## Mo3Zn2O8 in #186
B3LYP results
V/N: 11.3 Å^3/atom
experimental value: volume 10.94 Å³/atom (diffraction)